Computed values

Ni2Pd2Au3In2 (space group Cm)
functional: AM05
electronic DOS in a window of about ±0.4 eV centered on the Fermi energy: 0.587 states/eV per atom

Ca2Pt3Cu (space group R-3m), neutral Ca-on-Pt antisite, 24-atom cell
functional: r2SCAN+SOC
electronic DOS in a window of about ±0.4 eV centered on the Fermi energy: 0.417 states/eV per atom

KHfO₃ (potassium hafnium oxide) (space group C2/m, No. 12)
functional: DFT (PBEsol)
remark: doubtful
me*: 2.32 m_e

D03 WTa₃
functional: DFT (r2SCAN)
lattice constant a: 6.534 Å
density ρ: 17.30 g/cc
average nearest-neighbor distance: 2.829 Å
average distance from Ta to its 8 nearest neighbors: 2.829 Å

SrBiO₃ (strontium bismuth oxide) (space group R3̄, No. 148)
functional: r2SCAN+D3(BJ)-ATM
average volume per atom: 16 Å^3/atom
experiment: SrBiO3 (P21/c): volume 15.38 Å³/atom (diffraction)

ScInMnSe₃ (scandium indium manganese selenide) (space group Cmcm, No. 63)
functional: DFT (PBEsol)
remark: not the ground state
magnetic moment: 0.8 μB/atom

ordered Zn₀.₂₅Hg₀.₇₅Te (space group Pmn2₁, No. 31)
functional: PET-MAD-S 1.6 (machine-learned potential)
VRH shear modulus G: 15.66 GPa
Hill-averaged Young's modulus: 41.69 GPa
highest Γ-point phonon frequency of the simulation cell: 173.3 cm⁻¹
VRH Poisson's ratio: 0.332
longitudinal sound speed in the polycrystalline material: 2.922 km/s
aggregate shear-wave velocity VS: 1.467 km/s

AgF2H (space group R-3m), (11-20) surface, 9.2 Å film
functional: HSE06@PBE
valence band maximum below the vacuum level: 7.5 eV

Sc-Zr compound Sc₄Zr (space group I4/m, No. 87), (110) surface, 5.1 Å thin film
functional: DFT (PBEsol)
electronic DOS in a window of about ±0.2 eV centered on the Fermi energy: 2.152 states/eV per atom

Ce-Ru-Sn compound CeRu₄Sn₆ (space group I4̄2m, No. 121), (100) surface, 10.3 Å thin film
functional: SevenNet-0 (machine-learned potential)
E_surf: 1.3 J/m^2

SnC (tin carbide) (space group R3̄m, No. 166), (112̄0) surface, 7.1 Å thin film
functional: DFT-LDA
E_surf: 0.8 J/m^2

Rb-Mg-Bi compound RbMgBi (space group P4/nmm, No. 129), (100) surface, 7.4 Å thin film
functional: HISS
computed bandgap energy: 0.9 eV